At the DFT (r2SCAN) level, AlMnSi in P4/nmm, No. 129 shows a cell volume per atom of 13.9 Å3/atom.

At the MACE-MPA-0 (machine-learned potential) level, ScGeNO<sub>2</sub> in Imma, No. 74 shows a cell volume per atom of 10.3 Å3/atom.

At the LDA+U level, Mg2CdZnTe4 in P-4m2 shows a cell volume per atom of 31.1 Å3/atom.

Experiment gives SrCN2 (R-3m) a volume of 17.12 Å³/atom (293 K, diffraction). According to PET-OMat-S (machine-learned potential), β-strontium carbodiimide has a cell volume per atom of 17.7 Å3/atom.

According to r2SCAN+SOC, Mo<sub>2</sub>SrBaO<sub>8</sub> in Pm, No. 6 ((100) biaxial strain, ε = -1.6%) has a cell volume per atom of 16.2 Å3/atom.

At the r2SCAN+rVV10 level, In<sub>2</sub>SbBi in P-4m2, No. 115 shows a cell volume per atom of 36.4 Å3/atom.

When InTe (Fm-3m) is measured, the volume is 29.22 Å³/atom (diffraction). According to rev-vdW-DF2, indium(II) telluride (InTe) in R-3m, No. 166 has a cell volume per atom of 36.4 Å3/atom.

According to rVV10, PdGeSe4 in P2/m has a cell volume per atom of 23.0 Å3/atom.

At the r2SCAN+D3(BJ) level, PtLaI in P-3m1, No. 164 ((0001) biaxial strain, ε = +2.25%) shows a cell volume per atom of 33.1 Å3/atom.

According to BEEF-vdW, ZnPd<sub>2</sub>Ba in R-3m, No. 166 has a cell volume per atom of 24.4 Å3/atom.

At the DFT-PBEsol level, Si<sub>7</sub>C in I-42m, No. 121 (at p = 7.5 GPa) shows a cell volume per atom of 16.1 Å3/atom.

According to rVV10, carbon bisulfide (CS<sub>2</sub>) in Cmce, No. 64 has a cell volume per atom of 24.8 Å3/atom.

According to rev-vdW-DF2, AlZnAgS<sub>3</sub> in Cm, No. 8 has a cell volume per atom of 20.7 Å3/atom.

As measured, unstrained AgAlSe2 (I-42d) has a volume of 23.83 Å³/atom (diffraction). At the PET-OMAD-S (machine-learned potential) level, silver aluminium diselenide (AgAlSe<sub>2</sub>) in P-4m2, No. 115 ((001) biaxial strain, ε = +0.75%) shows a cell volume per atom of 24.2 Å3/atom.

According to MACE-MPA-0 (machine-learned potential), Pb4SeTe3 in R-3m has a cell volume per atom of 34.1 Å3/atom.

According to DFT-PBEsol, In<sub>3</sub>Al<sub>4</sub>P<sub>4</sub>Bi<sub>3</sub> in R3m, No. 160 has a cell volume per atom of 26.3 Å3/atom.

According to TM, ZnMg<sub>2</sub>N<sub>2</sub> in I4/mmm, No. 139 ([100] axis strained uniaxially by +1%) has a cell volume per atom of 11.9 Å3/atom.

According to BLYP, Sr2HfZrP4 in P2/m has a cell volume per atom of 24.1 Å3/atom.

Experiment gives Y2C (R-3m) a volume of 22.71 Å³/atom (diffraction). According to PET-OMAD-S (machine-learned potential), anti-CdCl2-type yttrium hypocarbide has a cell volume per atom of 22.2 Å3/atom.

At the r2SCAN+D3(BJ) level, MoWSnS<sub>6</sub> in Cm, No. 8 shows a cell volume per atom of 19.6 Å3/atom.

At the r2SCAN+D3(BJ) level, HfSeTe in P3m1, No. 156 (at p = 6 GPa) shows a cell volume per atom of 24.4 Å3/atom.

According to DFT (r2SCAN), Ge5C in P21 has a cell volume per atom of 17.4 Å3/atom.

At the TM level, Ir<sub>9</sub>Ti<sub>2</sub>Hf in P-3m1, No. 164 shows a cell volume per atom of 14.5 Å3/atom.

At the r2SCAN0+SOC level, In4Al3As2Sb5 in R3m shows a cell volume per atom of 30.1 Å3/atom.

According to DFT (r2SCAN), PbBeSb<sub>2</sub> in I-42d, No. 122 has a cell volume per atom of 29.3 Å3/atom.

Measurements on unstrained AgGaSe2 (I-42d) find a volume of 24.26 Å³/atom (diffraction). At the LAK level, AgGaSe2 in P-4m2 (+2.4% uniaxial strain along [110]) shows a cell volume per atom of 26.4 Å3/atom.

According to PET-OMAD-S (machine-learned potential), IrNbZr<sub>2</sub> in Ama2, No. 40 has a cell volume per atom of 18.3 Å3/atom.

According to DFT (r2SCAN), GaTlCl<sub>3</sub>F<sub>3</sub> in P1, No. 1 has a cell volume per atom of 19.1 Å3/atom.

According to DFT (r2SCAN), Ba<sub>2</sub>STe in R3m, No. 160 has a cell volume per atom of 38.2 Å3/atom.

At the DFT (r2SCAN) level, TiAg2 in P6/mmm shows a cell volume per atom of 16.9 Å3/atom.

At the hybrid DFT (HSE06) level, LaO2 in P-1 shows a cell volume per atom of 16.3 Å3/atom.

At the PET-OMAD-S+D3(BJ) (machine-learned potential) level, ZrCu<sub>2</sub>Se<sub>3</sub> in C2/m, No. 12 shows a cell volume per atom of 19.1 Å3/atom.